Calculated properties

ZrMoSnSe6 (zirconium molybdenum tin selenide) [No. 156]
functional: rev-vdW-DF2
DOS within ~0.2 eV of E_F: 0.271 states/eV per atom

Ba2Lu2S5 (barium lutetium sulfide) [No. 46]
functional: r2SCAN meta-GGA
hole effective mass m_h* harmonically averaged over directions: 0.500 m_e

InSbSe2 [R-3m]
functional: DFT (PBEsol)
formation enthalpy: -0.3 eV/atom

MnFeCo4Ga2 intermetallic [No. 123]
functional: PBEsol+SOC
DOS within ~0.2 eV of E_F: 0.396 states/eV per atom
highest spin magnetic moment among all atomic sites: 2.785 μB
max. abs. orbital moment on a single atom: 0.050 μB

C4H10N2O2 [Pnma], +0.8% biaxial strain in the (100) plane
functional: HSE06+D3
lattice constant a: 9.295 Å
length of lattice vector b: 9.329 Å
lattice parameter c: 7.874 Å
crystal density: 1.149 g cm⁻³
average nearest-neighbor distance ⟨d_NN⟩: 1.111 Å
d_min(O–first shell): 1.262 Å
observed: C4H10N2O2 (Pnma): a = 10.051, b = 9.213, c = 7.795 Å (293 K, diffraction, on the paper's own axes)

Sr2Au6Sn intermetallic [No. 225]
functional: PET-MAD-S 1.6 (machine-learned potential)
longitudinal wave speed c_L in a polycrystal: 2.672 km s⁻¹
isotropic aggregate V_S: 0.953 km s⁻¹
Debye temperature derived from elastic moduli: 111.9 K

Mn2SbBi [No. 166], constrained to the Sc2SbBi lattice
functional: HSE06 hybrid DFT
DOS within ~0.2 eV of E_F: 0.284 states/eV per atom
spin polarisation in the vicinity of the Fermi level: 50.43 %
highest spin magnetic moment among all atomic sites: 4.545 μB

B3NP2 [P3m1]
functional: r2SCAN meta-GGA
crystal density: 3.064 g cm⁻³
average nearest-neighbor distance ⟨d_NN⟩: 1.773 Å
lattice constant a: 3.027 Å
lattice parameter c: 7.404 Å

Al6N4PAs [P3m1]
functional: SevenNet-0 (machine-learned potential)
remark: doubtful: it relaxed to a cell whose proportions differ from the given one's by over 8%
bulk modulus B_0: 125 GPa

C18Cl12 [No. 15]
functional: PET-MAD-S 1.6+D3(BJ) (machine-learned potential)
Hill-averaged shear modulus G_H: 4.96 GPa
polycrystalline Young's modulus (Hill): 11.91 GPa
Poisson's ratio (Hill): 0.199

Mg2V3O8 (magnesium vanadium oxide) [No. 12], biaxial ε_∥ = -3%, (001) plane
functional: HSE06 hybrid DFT
cell volume per atom: 10 Å^3/atom

C16H11N3 [No. 2], at 3 GPa
functional: r²SCAN+D3(BJ)
cell volume per atom: 8 Å^3/atom
observed: C16H11N3 (P-1) at ambient pressure: volume 9.89 Å³/atom (293 K, diffraction)